Calculations on indium orthovanadate (I41/a, no. 88) (+0.75% [110] uniaxial strain) with DFT-PBEsol yield a calculated minimum direct band gap of 1.643 eV.

With DFT-PBE, we obtain for W2NCl8 (P-1) (+2% biaxial strain in the (001) plane) (remark: doubtful) a density of states within about 0.4 eV of the Fermi energy of 0.414 states/eV per atom.

Calculations on a sheet of GeBi2Te4 with DFT-HSE06 (remark: doubtful) yield an EA of 4.9 eV.

With GFN1-xTB (tight binding), we obtain for 3R-moly disulfide (applied [0001]–[11-20] shear of +1.5%) (remark: doubtful: it relaxed to a cell whose proportions differ from the given one's by over 8%; without LO-TO splitting) a highest optical phonon frequency at Γ of 403 cm-1. As measured, unstrained MoS2 (P63/mmc) has a highest zone-centre phonon of 470 cm⁻¹ (300 K, infrared reflectivity).